First-principles data

indium aluminum nitride InAl3N4 (Cm), (010) surface plane, 4.8 Å thick layer by HSE06@PBE → electron affinity (EA) 3.77 eV
AlTaO4 (aluminum tantalate) (P2/c), (001) surface plane, 7.3 Å thick layer by GGA-PBEsol → electron affinity (EA) 3.69 eV
AlPO4 (aluminum phosphate) (I-4), (100) surface plane, 7.6 Å thick layer by GGA-PBEsol → electron affinity (EA) 4.71 eV
Ga2SeS (P63mc), free-standing 2D crystal, 3 layers thick by DFT-LDA (remark: doubtful) → electron affinity (EA) 4.06 eV
(110)-oriented CuAsN2 surface (I-42d), 9.6 Å thick layer by HSE → electron affinity (EA) 5.30 eV
Sb2Te3 (R-3m), sheet, 1 layer by HSE → electron affinity (EA) 4.09 eV
SiO2 (silica) (Cc), (010) surface plane, 4.4 Å thick layer by GGA-PBE → electron affinity (EA) 2.93 eV; vs measured: SiO2 (amorphous): electron affinity = 0.9 eV (300 K, approximate)
SnS2 (tin disulfide) (Fd-3m), (001) surface plane, 10.4 Å thick layer by PBE+D3 → electron affinity (EA) 5.03 eV; vs measured: SnS2 (2H polytype, hexagonal layered, P-3m1): electron affinity = 4.16 eV (single crystal, (001) face, 300 K, IPES and XPS secondary electron cut-off)
(110)-oriented B1 barium oxide surface, 7.9 Å thick layer by GGA-PBE → electron affinity (EA) 1.14 eV; vs measured: BaO (Fm-3m): electron affinity = 1 eV
scandium zinc aluminum oxide ScZnAlO4 (R3m), (11-20) surface plane, 8.0 Å thick layer by r²SCAN → electron affinity (EA) 2.40 eV
Hf2TeSe3 (P-3m1), free-standing 2D crystal, number of layers: 1 by r2SCAN+rVV10 → electron affinity (EA) 5.07 eV
FeB-type LaSi (Pnma), (010) surface, 4.0 Å film by WC → electron affinity (EA) 1.95 eV